Computed values

1. Na2OsO5 in C2/c, without spin polarization: r2SCAN meta-GGA atomic volume 14.5 Å^3/atom
2. NaPrMo2O8 in I-4: r2SCAN meta-GGA atomic volume 13.6 Å^3/atom
3. Hf20Ag3Sn12Ge in P-31m: r2SCAN meta-GGA atomic volume 20.9 Å^3/atom
4. Sr2CdBi2 in Cmc21: r²SCAN+rVV10 atomic volume 34.9 Å^3/atom
5. Pr3DyO6 in R-3: r2SCAN meta-GGA atomic volume 17.0 Å^3/atom
6. MgAgSb in F-43m: r2SCAN meta-GGA atomic volume 23.0 Å^3/atom [expt.: MgAgSb (I-4c2): volume = 22.27 Å³/atom (diffraction)]
7. Cs4K2CuSi2O8 in P42/mnm: r2SCAN meta-GGA atomic volume 19.7 Å^3/atom [expt.: volume = 19.41 Å³/atom (diffraction)]
8. CaGdMg2 in P4/mmm: r²SCAN+rVV10 atomic volume 29.4 Å^3/atom